Computed values

compound & symmetry & functional & remark & result & experimental value \\
\hline
orthorhombic Na$_{2}$MgSe$_{2}$ & Ibam & r²SCAN+rVV10 & - & gap slope with pressure 115 meV/GPa; computed gap slope with log volume -3.23 eV; computed least direct gap slope with log volume -3.23 eV; hydrostatic bulk modulus 28.0 GPa & - \\
tetragonal Na$_{2}$[B(OH)$_{4}$]Cl & P4/nmm & r2SCAN meta-GGA & - & gap slope with pressure 116 meV/GPa; computed gap slope with log volume -4.30 eV; computed least direct gap slope with log volume -4.30 eV; hydrostatic bulk modulus 37.1 GPa & - \\
Mg6GeO8 & Fm-3m & r2SCAN meta-GGA & - & gap slope with pressure 44.2 meV/GPa; computed gap slope with log volume -6.69 eV; computed least direct gap slope with log volume -6.69 eV; hydrostatic bulk modulus 151 GPa & - \\
monoclinic Ag$_{3}$In$_{2}$(PO$_{4}$)$_{3}$ & C2/c & r2SCAN meta-GGA & - & gap slope with pressure 71.4 meV/GPa; computed gap slope with log volume -6.81 eV; computed least direct gap slope with log volume -7.21 eV; hydrostatic bulk modulus 95.4 GPa & - \\
triclinic Ti$_{3}$TeO$_{8}$ & P1 & r2SCAN meta-GGA & - & gap slope with pressure -15.4 meV/GPa; computed gap slope with log volume 0.12 eV; computed least direct gap slope with log volume -0.21 eV; hydrostatic bulk modulus 7.5 GPa & - \\
C24H30Ho2O18P6 & P-1 & r²SCAN+rVV10 & 4f levels left out & gap slope with pressure -75.2 meV/GPa; computed gap slope with log volume 1.33 eV; computed least direct gap slope with log volume 1.30 eV; hydrostatic bulk modulus 17.7 GPa & - \\
triclinic C$_{18}$H$_{14}$CuN$_{8}$ & P$\bar{1}$ & r²SCAN+rVV10 & - & gap slope with pressure -96.3 meV/GPa; computed gap slope with log volume 0.80 eV; computed least direct gap slope with log volume 0.67 eV; hydrostatic bulk modulus 8.3 GPa & - \\
orthorhombic CuCoF$_{4}$ & Cmmm & r²SCAN+U & - & gap slope with pressure -1.7 meV/GPa; computed gap slope with log volume 0.21 eV; computed least direct gap slope with log volume 0.20 eV; log moment slope with log volume 0.07; hydrostatic bulk modulus 121 GPa & - \\
orthorhombic Ba$_{2}$SrF$_{6}$ & Immm & r2SCAN meta-GGA & - & gap slope with pressure 64.2 meV/GPa; computed gap slope with log volume -4.17 eV; computed least direct gap slope with log volume -4.17 eV; hydrostatic bulk modulus 64.9 GPa & - \\
CaSiP2 & I-42d & r2SCAN meta-GGA & - & gap slope with pressure -48.5 meV/GPa; computed gap slope with log volume 2.47 eV; computed least direct gap slope with log volume 5.64 eV; hydrostatic bulk modulus 50.9 GPa & - \\
rhombohedral MgRhF$_{6}$ & R$\bar{3}$ & r2SCAN meta-GGA & - & gap slope with pressure -1.5 meV/GPa; computed gap slope with log volume 0.04 eV; computed least direct gap slope with log volume 0.34 eV; log moment slope with log volume 0.02; hydrostatic bulk modulus 29.1 GPa & - \\
Na3AlTe3 & P21/c & r²SCAN+rVV10 & - & gap slope with pressure -31.1 meV/GPa; computed gap slope with log volume 0.60 eV; computed least direct gap slope with log volume 0.16 eV; hydrostatic bulk modulus 19.2 GPa & - \\
cubic Rb$_{3}$HTe & Pm$\bar{3}$m & r²SCAN+rVV10 & - & gap slope with pressure 59.9 meV/GPa; computed gap slope with log volume -0.96 eV; computed least direct gap slope with log volume -3.38 eV; hydrostatic bulk modulus 16.0 GPa & - \\
InGaSe3 & Cmc21 & r²SCAN+rVV10 & - & gap slope with pressure -28.5 meV/GPa; computed gap slope with log volume 0.88 eV; hydrostatic bulk modulus 30.7 GPa & - \\
tetragonal C$_{9}$H$_{8}$N$_{2}$S & P4$_{3}$ & r²SCAN+rVV10 & - & gap slope with pressure -64.2 meV/GPa; computed gap slope with log volume 0.83 eV; computed least direct gap slope with log volume 0.96 eV; hydrostatic bulk modulus 12.9 GPa & - \\
wurtzite-derived Mg2SbN3 & Cmc21 & r2SCAN meta-GGA & - & gap slope with pressure 30.8 meV/GPa; computed gap slope with log volume -3.84 eV; computed least direct gap slope with log volume -3.84 eV; hydrostatic bulk modulus 125 GPa & - \\
Cs2IrCl6 & Fm-3m & r²SCAN+rVV10 & - & gap slope with pressure -64.5 meV/GPa; computed gap slope with log volume 1.03 eV; computed least direct gap slope with log volume 0.61 eV; log moment slope with log volume 0.12; hydrostatic bulk modulus 16.0 GPa & - \\
AgScS2 & P-3m1 & r2SCAN meta-GGA & - & gap slope with pressure -47.2 meV/GPa; computed gap slope with log volume 3.66 eV; computed least direct gap slope with log volume 3.88 eV; hydrostatic bulk modulus 77.5 GPa & - \\
tetragonal Hf$_{2}$RuPdSb$_{2}$ & I$\bar{4}$2d & r2SCAN meta-GGA & - & gap slope with pressure 7.1 meV/GPa; computed gap slope with log volume -1.03 eV; computed least direct gap slope with log volume -1.13 eV; hydrostatic bulk modulus 146 GPa & - \\
orthorhombic BaCu$_{3}$O$_{4}$ & Cmmm & r2SCAN meta-GGA & - & gap slope with pressure 1.2 meV/GPa; computed gap slope with log volume -0.08 eV; computed least direct gap slope with log volume 0.06 eV; log moment slope with log volume 0.11; hydrostatic bulk modulus 63.9 GPa & - \\
tetragonal Ba$_{2}$ZrTe$_{2}$S$_{2}$ & I4/mmm & r²SCAN+rVV10 & - & gap slope with pressure -52.5 meV/GPa; computed gap slope with log volume 2.62 eV; computed least direct gap slope with log volume 2.62 eV; hydrostatic bulk modulus 49.9 GPa & - \\
orthorhombic CsEuSiS$_{4}$ & P2$_{1}$2$_{1}$2$_{1}$ & r²SCAN+rVV10 & - & gap slope with pressure -45.3 meV/GPa; computed gap slope with log volume 1.08 eV; computed least direct gap slope with log volume 1.00 eV; log moment slope with log volume 0.10; hydrostatic bulk modulus 23.8 GPa & - \\
Li8NbO6 & P-1 & r2SCAN meta-GGA & - & gap slope with pressure -12.5 meV/GPa; computed gap slope with log volume 1.30 eV; computed least direct gap slope with log volume 0.88 eV; log moment slope with log volume 0.22; hydrostatic bulk modulus 105 GPa & - \\
orthorhombic Cr$_{2}$Mo$_{3}$O$_{12}$ & - & r²SCAN+U & - & gap slope with pressure -54.6 meV/GPa; computed gap slope with log volume 2.17 eV; computed least direct gap slope with log volume 1.76 eV; log moment slope with log volume 0.05; hydrostatic bulk modulus 39.7 GPa & Cr2Mo3O12 (monoclinic P2_1/a (alpha), P21/c): bulk modulus = 28.7 GPa (high-pressure synchrotron powder XRD) \\